Calculated properties

Crystal; Space group; Functional; Incompressibility [GPa]; expt.
Mo2Ga2C; P63/mmc; r2SCAN; 166; bulk modulus = 139 GPa (synchrotron X-ray diffraction in a diamond anvil cell)
Zn4SeS3; I-42m; r2SCAN; 75; -